DFT results

1. Cs₂Au₂Se₃S [Amm2, No. 38]: PET-OMat-S (machine-learned potential) mean atomic volume 33.4 Å³/atom
2. GaAl₂As₂Sb [Cm, No. 8]: PET-OMat-S (machine-learned potential) Hill shear modulus 35.27 GPa, modulus of elasticity (Hill average) 87.89 GPa, Hill-averaged Poisson ratio 0.246, Vickers hardness predicted by an empirical model 5.326 GPa, longitudinal sound velocity v_l (polycrystalline) 4.958 km/s, S-wave velocity of the polycrystalline material 2.878 km/s
3. Zr₄PdZn [P4/mmm, No. 123]: PET-OMat-S (machine-learned potential) Hill shear modulus 35.92 GPa, modulus of elasticity (Hill average) 96.45 GPa, stiffness matrix element C11 148.9 GPa, stiffness matrix element C12 67.67 GPa, stiffness matrix element C13 92.70 GPa, stiffness matrix element C33 115.5 GPa
4. ScBS₃ [C2/m, No. 12]: PBEsol formation energy per atom -1.06 eV atom⁻¹
5. zinc-blende ZnS [F-43m], -1% uniaxial strain along [001]: r2SCAN mean atomic volume 19.5 Å³/atom [experiment: unstrained ZnS (F-43m): volume = 20.51 Å³/atom (diffraction)]
6. SnS₂ (tin disulfide) [Fd-3m, No. 227]: HSE06 formation energy per atom -0.43 eV atom⁻¹ [experiment: SnS2 (P-3m1): formation enthalpy = -153 kJ/mol]
7. scheelite-type CaMoO4 [I41/a], +2% uniaxial strain along [001]: r2SCAN+rVV10 total energy per atom referenced to zero strain 1.553 meV/atom, uniaxial stress (tension positive) 2.195 GPa
8. Cu₄SnPbS₆ [Cm, No. 8]: PBEsol lowest zone-centre optic mode frequency (negative when imaginary) 47.64 cm^-1
9. PbPo (lead polonide) [F-43m, No. 216]: PBEsol+SOC mean atomic volume 49.6 Å³/atom [experiment: PbPo (Fm-3m): volume = 35.77 Å³/atom (diffraction)]
10. Cs₂SnBr₃ClI₂ [Fmm2, No. 42]: r2SCAN mean atomic volume 39.4 Å³/atom
11. Sr₂PAt [R-3m, No. 166]: r2SCAN+D3(BJ) mean high-frequency relative permittivity 5.380, directionally averaged long-wavelength refractive index 2.320, Δn (n_e − n_o) -0.045
12. Ba₄PI₄Br [C2/m, No. 12], +0.8% biaxial strain in the (100) plane: revPBE0 computed minimum vertical band gap 3.232 eV
13. Ca₅MgS₆ [C2/m, No. 12]: PBEsol computed bandgap 2.29 eV
14. Ta₂Al₃ [Fdd2, No. 43]: SOGGA (remark: doubtful: it includes the strain energy of another functional's geometry) formation energy per atom -0.19 eV atom⁻¹ [experiment: Ta2Al3 (phase not stated): formation enthalpy = -0.196 eV/atom (298 K, Knudsen effusion mass spectrometry)]
15. rutile-type iridium oxide, +3% uniaxial strain along [001]: optB88-vdW mean atomic volume 11.1 Å³/atom [experiment: unstrained IrO2 (P42/mnm): volume = 10.68 Å³/atom (diffraction)]
16. rhombohedral bismuth, +3% uniaxial strain along [1-100]: PET-OMat-S (machine-learned potential) (remark: doubtful: it relaxed to a cell whose proportions differ from the given one's by over 8%; without LO-TO splitting) highest Γ-point phonon frequency 97 cm^-1 [experiment: unstrained Bi (rhombohedral, R-3m): highest zone-centre phonon = 100 cm⁻¹ (inelastic neutron scattering)]